DFT results

| formula | space group | case | functional | remark | result | measured |
|---|---|---|---|---|---|---|
| cubic Te | Pm-3m | at 1.5 gigapascals | GW (G0W0@PBEsol) | - | electronic density of states near the Fermi level (within about 0.2 eV) 0.540 states/eV per atom; mean Fermi velocity ⟨v_F⟩ 16.10 10⁵ m/s | - |
| hexagonal Ni3Au | P6_3/mmc | - | PBEsol+SOC | - | electronic density of states near the Fermi level (within about 0.2 eV) 1.825 states/eV per atom; maximum site-projected spin moment 0.502 μ_B; maximum absolute local orbital moment 0.034 μ_B | - |
| tetragonal RhPt8 | I4/mmm | +1.5% strain applied along the [001] axis | HSEsol | - | electronic density of states near the Fermi level (within about 0.2 eV) 1.450 states/eV per atom | - |
| WIr3Ni4 | I4/mmm | - | OFR2 | - | electronic density of states near the Fermi level (within about 0.2 eV) 0.989 states/eV per atom | - |
| FeAl | Pm-3m | +0.8% biaxial strain in the (111) plane | r²SCAN | doubtful: the cell's symmetry or starting geometry may have kept it from a lower structure | electronic density of states near the Fermi level (within about 0.2 eV) 0.810 states/eV per atom; mean Fermi velocity ⟨v_F⟩ 4.107 10⁵ m/s; spin polarization near E_F -61.29 %; maximum site-projected spin moment 2.198 μ_B; E_strain -19.84 meV atom⁻¹; average in-plane normal stress (+ tensile, − compressive) -4.856 GPa | unstrained FeAl (Pm-3m): ordered moment 0 μB (for Fe) |
| trigonal W2Ru7Ni | P3m1 | - | v2-sregTM | - | electronic density of states near the Fermi level (within about 0.2 eV) 0.901 states/eV per atom | - |
| Cu3In2Sn3 | R-3m | - | MS0 | - | electronic density of states near the Fermi level (within about 0.2 eV) 0.330 states/eV per atom | - |
| tetragonal Ca5Au4Mg | P4/mmm | uniaxial ε_[001] = +2.4%, ε_⊥ = 0 | GGA-PBEsol | - | electronic density of states near the Fermi level (within about 0.2 eV) 0.692 states/eV per atom; E_strain 2.169 meV atom⁻¹; uniaxial stress (+ tensile, − compressive) 1.195 GPa | - |
| cubic MoNi7 | Fm-3m | (001) plane strained biaxially by -3% | GGA-PBEsol | doubtful: the average over energy may be far from the value at the Fermi level itself, and can even change the other way | electronic density of states near the Fermi level (within about 0.2 eV) 1.270 states/eV per atom | - |
| rhombohedral Sc4AuAg2Cd | R-3m | - | HSE | - | electronic density of states near the Fermi level (within about 0.2 eV) 0.535 states/eV per atom | - |
| orthorhombic PtCu3 | Pmm2 | -1% strain applied along the [010] axis | TASK | - | electronic density of states near the Fermi level (within about 0.2 eV) 0.294 states/eV per atom; mean Fermi velocity ⟨v_F⟩ 7.166 10⁵ m/s | - |
| ordered HfSe0.75Te1.25 | - | 2D sheet | GGA-PBEsol | - | electronic density of states near the Fermi level (within about 0.2 eV) 0.263 states/eV per atom | - |
| tetragonal VIr4Pd3 | I4/mmm | - | HSEsol | - | electronic density of states near the Fermi level (within about 0.2 eV) 0.594 states/eV per atom | - |
| Ge2Si5C | P3m1 | at 6 GPa | GFN1-xTB (tight binding) | - | electronic density of states near the Fermi level (within about 0.2 eV) 0.090 states/eV per atom | - |
| tetragonal MnFePd2 | I4/mmm | in the TiFePd2 lattice | GGA-PBEsol | - | electronic density of states near the Fermi level (within about 0.2 eV) 0.922 states/eV per atom; mean Fermi velocity ⟨v_F⟩ 3.123 10⁵ m/s; spin polarization near E_F -59.35 %; Voigt–Reuss–Hill shear modulus 61.01 GPa; VRH Young's modulus 162.1 GPa; elastic constant C11 198.8 GPa | - |
| orthorhombic ordered PbGe0.4Sn0.6 | Imm2 | - | WC | - | electronic density of states near the Fermi level (within about 0.2 eV) 0.219 states/eV per atom | - |